DFT results

Within DFT-LDA, ordered Sn0.125Si0.375Ge0.5 [Cm, No. 8] (remark: doubtful: it includes the strain energy of another functional's geometry) is found to have a formation energy of 0.06 eV/atom.

IrRu [C2/m, No. 12] was studied in PET-OMAD-S (machine-learned potential), where its volume equals 13.7 Å³/atom.

The neutral V_Hg defect in MgHgZn2S4 [P3m1, No. 156] (32-atom supercell) was studied in GGA-PBE (remark: doubtful), where its net spin moment of the cell equals 0.150 μB and its largest spin moment on one atom equals 0.037 μB.

LaLuO3 (11-20) [P3m1, No. 156] (7.5-Å-thick slab) was studied in GGA-PBEsol, where its computed band gap equals 2.83 eV. Measurements on bulk LaLuO3 (perovskite, Pnma) find an optical gap of 5.6 eV.

Within HSE06@PBE, a two-dimensional structure of BiSbS3 [Cm, No. 8] (thickness 1 layer) is found to have an ionization potential of 6.65 eV.

CoNi2Al2 (010) [Imm2, No. 44] (7.0-Å-thick slab) was studied in EAM (force field), where its surface energy equals 2.38 J/m2.

The Fe_Ga defect (site 1 of 3) in ordered In0.5Ga0.5P [P3m1, No. 156] (site fraction 1/9) was studied in GGA-PBEsol (remark: doubtful: the moment doesn't fit the electron count, so bands are partly filled on this k-mesh), where its net spin moment of the cell equals 4.093 μB and its largest spin moment on one atom equals 3.030 μB.

ferroelectric LiTaO3 (11-20) [R3c, No. 161] (7.7-Å-thick slab) was studied in GGA-PBE, where its ionization potential equals 6.91 eV.

The Cd_Y defect in wakefieldite (YVO4) (Cd doping level: 25%) was studied in BLYP+U (remark: doubtful), where its net spin moment of the cell equals 0.000 μB and its largest spin moment on one atom equals 0.001 μB.

Within RPBE, ordered Hf0.5Ti0.5Si (010) [Pmc2_1, No. 26] (5.1-Å-thick slab) (remark: doubtful: it includes the strain energy of another functional's geometry) is found to have a surface energy of 2.22 J/m2.

Within GGA-PBEsol, RhCo [P-6m2, No. 187] is found to have a volume of 12.3 Å³/atom.

The (11-20) surface of Mg3P2 [P-3m1] (12.4 Å film) was studied in optB88-vdW, where its electron affinity equals 3.65 eV.

The (11-20) surface of Ge6SiC [P3m1] (7.6 Å film) was studied in r2SCAN meta-GGA (remark: doubtful: it includes the strain energy of another functional's geometry), where its surface energy equals 0.86 J/m2.

Within PBE0@PBE, SnHfO4 (110) [I4_1md, No. 109] (9.7-Å-thick slab) is found to have an electron affinity of 4.60 eV.

Within r2SCAN meta-GGA, CaCu2O3 [Pmmn, No. 59] is found to have a density of states within about 0.4 eV of the Fermi level of 0.291 states/eV per atom.

Fe6Sn2GeSi3 [P-6m2, No. 187] was studied in GGA-PBEsol, where its magnetic moment equals 0.52 μB/atom.

Within r2SCAN meta-GGA, YCo2Ge2 [I4/mmm, No. 139] is found to have a computed band gap of 0.00 eV.

Within PET-OMat-S (machine-learned potential), Co2PtCu [Pmmm, No. 47] is found to have a bulk modulus of 184 GPa.

The neutral Fe_Li defect in Li2FeCl4 [Cmmm, No. 65] (28-atom supercell) was studied in GGA-PBE, where its density of states within about 0.4 eV of the Fermi level equals 0.400 states/eV per atom, its spin polarisation near the Fermi level equals -100 %, its net spin moment of the cell equals 19 μB and its largest spin moment on one atom equals 3.467 μB.

Within MACE-MPA-0 (machine-learned potential), the neutral V_Zr defect (site 2 of 2) in Zr2HfSiO8 [Cmm2, No. 35] (relative to the pure elements, supercell of 24 atoms) is found to have a formation energy of 13.99 eV.

SnGeSi2O8 [P1] was studied in rigid-ion Morse (force field), where its bulk modulus equals 3 GPa.

Within GGA-PBEsol, the neutral Bi_Pt defect in maslovite (PtBiTe) (relative to the pure elements, supercell of 24 atoms) is found to have a formation energy of 2.15 eV.

Within r2SCAN meta-GGA, a neutral N vacancy in Ba3N [P-31m] (24-atom cell) is found to have a density of states within about 0.4 eV of the Fermi level of 0.964 states/eV per atom.

Within MACE-MPA-0 (machine-learned potential), In3PAsSb (11-20) [P3m1, No. 156] (4.4-Å-thick slab) is found to have a surface energy of 0.36 J/m2.

Within DFT-LDA, wurtzite BN (11-20) (7.7-Å-thick slab) is found to have a surface energy of 2.83 J/m2.

A neutral Si vacancy in TiTaSi2 [P-6m2] (36-atom cell) was studied in GGA-PBEsol, where its density of states within about 0.4 eV of the Fermi level equals 0.583 states/eV per atom.

Within HSE03, the (11-20) surface of C2Si [P3m1] (8.8 Å film) is found to have an ionization potential of 5.08 eV.

Within PBE+D3, BiSbI6 [R-3, No. 148] (remark: doubtful: it includes the strain energy of another functional's geometry) is found to have a formation energy of -0.70 eV/atom.

A two-dimensional structure of BiSbSe2Te [R3m, No. 160] (layer count 2) was studied in PBE+D3(BJ), where its computed band gap equals 0.58 eV. As measured, bulk BiSbSe2Te (alloy, R-3m) has a band gap of 0.26 eV (5 K, onset of infrared transmittance).

Within GGA-PBE, the (0001) surface of WRh3 [P63/mmc] (4.3 Å film) is found to have a density of states within about 0.2 eV of the Fermi level of 1.387 states/eV per atom.

Pt substituting for Ni in PdNiGeSi [P21] (1 in 8) was studied in r2SCAN+rVV10 (remark: doubtful: it includes the strain energy of another functional's geometry), where its substitution energy equals -0.21 eV.

Within vdW-DF-C09, a two-dimensional structure of InS [P6_3/mmc, No. 194] (thickness 1 layer) is found to have a cleavage energy of 0.39 J/m2.